Simulation summary

InGa3P4 (P3m1) by DFT-r2SCAN -> ρ 4.314 g/cm³, mean nearest-neighbour (NN) spacing 2.390 Å, a 3.917 Å, unit cell dimension c 25.95 Å, ⟨dNN⟩ (P site, 4-fold coordination) 2.412 Å
yttrium tantalate (I-4m2) by DFT (LDA) -> formation energy per atom -3.57 eV atom⁻¹ [experiment: YTaO4 (M' monoclinic, P2/c): formation enthalpy = -2067 kJ/mol (powder, 298 K, oxide melt solution calorimetry with literature oxide enthalpies)]
KCoO2 (I-42d) by DFT (LDA) -> magnetic moment per atom 0.00 μ_B/atom
InAl4BN6 (P3m1) by DFT-PBEsol -> hole effective mass (harmonic mean over directions) 0.740 m₀
hcp aluminum (P63/mmc) by vdW-DF (remark: without LO-TO splitting) -> maximum zone-center phonon frequency (no LO-TO splitting) 280 1/cm
NiAgCu2 (P21/m), (010)-plane biaxial strain: -1% by PET-MAD-S 1.6 (machine-learned potential) -> atomic volume 12.6 Å³ per atom
Ba2PbSnO6 (C2/m) by WC -> theoretical minimum vertical band gap 0.363 eV
MnCoSn2 (Fm-3m), (111)-plane biaxial strain: -1.6% by WC (remark: not the ground state) -> density of states within about 0.2 eV of the Fermi energy 1.131 states/eV per atom, mean Fermi speed 2.532 10⁵ m/s, spin polarization around the Fermi energy -54.87 %, highest spin moment of any atom 2.680 μB
filled skutterudite LaFe4P12, (001)-plane biaxial strain: +0.75% by r²SCAN+rVV10 -> atomic volume 14.0 Å³ per atom [experiment: unstrained LaFe4P12 (Im-3): volume = 14.13 Å³/atom (diffraction)]
AlBP2 (P-3m1) by PBE+D3(BJ) (remark: doubtful) -> ρ 2.753 g/cm³, mean nearest-neighbour (NN) spacing 2.091 Å, unit cell dimension c 13.07 Å, ⟨dNN⟩ (P site, 3-fold coordination) 2.131 Å
Ni5Ge3 (C2/c), (100)-plane biaxial strain: -1% by PET-MAD-S 1.6 (machine-learned potential) -> atomic volume 12.0 Å³ per atom
lead bromide, sheet, biaxial strain ε∥ = +2.4% by DFT-PBEsol -> ionization potential 6.88 eV